Computed values

Ge2N4Sn (#6) | GGA-PBEsol (remark: doubtful) | ΔHf 0.02 eV atom⁻¹
LaMnAs (P4/nmm), (100) surface, 10.0 Å film | r²SCAN+rVV10 | N(E) within ~0.2 eV of EF 0.653 states/eV per atom | spin polarization around the Fermi energy -27.98 % | maximum local spin moment 3.186 μB
HfO4Si (#69) | r²SCAN | effective mass of electrons 0.76 m0
ordered W0.5Mo0.5Se2 (#51), ultrathin sheet, 2 layers | HSE | calculated band gap 1.68 eV; vs experimental value: W0.5Mo0.5Se2 (monolayer, P63/mmc): optical gap = 1.63 eV (monolayer, 12 K, photoluminescence)
ordered Ta0.2Nb0.8N (#187), W incorporated on the Ta sublattice (WTa), 1 in 4 | GGA-PBEsol | N(E) within ~0.4 eV of EF 0.096 states/eV per atom
ordered In0.4Ga0.4Al0.2As(11-20) slab (#160), 4.2 Å film | DFT-LDA | calculated minimum direct band gap 1.781 eV
silver subfluoride (Ag2F) (P-3m1), C substituting for F, 11.1% C | PBE+D3 | N(E) within ~0.4 eV of EF 0.239 states/eV per atom
Bi2V3 (#166) | r²SCAN | cell volume per atom 19.1 Å3/atom
AlGaN3Sc(110) slab (#107), 8.6 Å film | GGA-PBE | VBM depth below vacuum 4.08 eV
AlAs2B(11-20) slab (#160), 3.7 Å film | SevenNet-l3i5 (machine-learned potential) | surface energy 0.37 J m-2
AlAsCo2La2 (#99) | GGA-PBE | unit cell dimension a 4.214 Å | c-axis length 7.114 Å
Ir4Pt(110) slab (#87), 8.6 Å film | GGA-PBEsol | WF 5.26 eV